DFT results

Task: estimate the GGA-PBEsol result for rhombohedral HfZrGeP in R3m (remark: without LO-TO splitting).
Answer: highest-frequency Γ mode without LO–TO splitting 373 cm^-1

Q: What does GGA-PBEsol give for tetragonal ZrNbMo in I4mm (remark: without LO-TO splitting)?
A: The highest-frequency Γ mode without LO–TO splitting is 236 cm^-1.

Task: estimate the GGA-PBEsol result for tetragonal VPdNi2Ge2 in P4mm (under 10 GPa) (remark: without LO-TO splitting).
Answer: highest-frequency Γ mode without LO–TO splitting 328 cm^-1

Q: What does GGA-PBEsol give for tetragonal Cs2SnCl2Br2 in I4/mmm (remark: without LO-TO splitting)?
A: The highest-frequency Γ mode without LO–TO splitting is 122 cm^-1.

Q: What does HSEsol give for tetragonal NbCo3Al2 in P4/mmm (under 20 GPa) (remark: without LO-TO splitting)?
A: The highest-frequency Γ mode without LO–TO splitting is 458 cm^-1.

Task: estimate the HSE06 hybrid DFT result for tetragonal KZn4P2As in P4/mmm (remark: without LO-TO splitting).
Answer: highest-frequency Γ mode without LO–TO splitting 312 cm^-1

Q: What does MACE-MPA-0 (machine-learned potential) give for orthorhombic Ti3MoSi2 in Fmm2 (uniaxial strain ε = +2% along [010]) (remark: without LO-TO splitting)?
A: The highest-frequency Γ mode without LO–TO splitting is 339 cm^-1.

Q: What does GGA-PBEsol give for Ta2NbAsSb2 in Amm2 (remark: without LO-TO splitting)?
A: The highest-frequency Γ mode without LO–TO splitting is 247 cm^-1.

Q: What does HSE06+D3(BJ) give for orthorhombic InGaTe3 in Cmc21 (remark: without LO-TO splitting)?
A: The highest-frequency Γ mode without LO–TO splitting is 243 cm^-1.

Q: What does GGA-PBEsol give for hexagonal SrCdSi in P63/mmc (lattice fixed to that of SrZnSi) (remark: without LO-TO splitting)?
A: The highest-frequency Γ mode without LO–TO splitting is 357 cm^-1.

Task: estimate the MACE-MPA-0 (machine-learned potential) result for TiCr5 in C2/m (-0.8% biaxial strain in the (010) plane) (remark: without LO-TO splitting).
Answer: highest-frequency Γ mode without LO–TO splitting 295 cm^-1

Q: What does GGA-PBEsol give for trigonal CaCu2AgZn2 in P-3m1 (remark: without LO-TO splitting)?
A: The highest-frequency Γ mode without LO–TO splitting is 209 cm^-1.

Task: estimate the r2SCAN meta-GGA result for trigonal Zn4SSe2Te in P3m1 (remark: without LO-TO splitting).
Answer: highest-frequency Γ mode without LO–TO splitting 316 cm^-1

Task: estimate the PET-OMat-S (machine-learned potential) result for chalcopyrite CuInSe2 in I-42d (+2.4% biaxial strain in the (110) plane) (remark: without LO-TO splitting).
Answer: highest-frequency Γ mode without LO–TO splitting 189 cm^-1
Experimentally, unstrained CuInSe2 (I-42d) has a highest zone-centre phonon of 212 cm⁻¹ (unpolarised far-infrared reflectivity).

Task: estimate the DFT-LDA result for monoclinic PS2 in C2/m (remark: without LO-TO splitting).
Answer: highest-frequency Γ mode without LO–TO splitting 487 cm^-1

Q: What does r2SCAN meta-GGA give for tetragonal AgCu2AsTe4 in I-42m (remark: without LO-TO splitting)?
A: The highest-frequency Γ mode without LO–TO splitting is 195 cm^-1.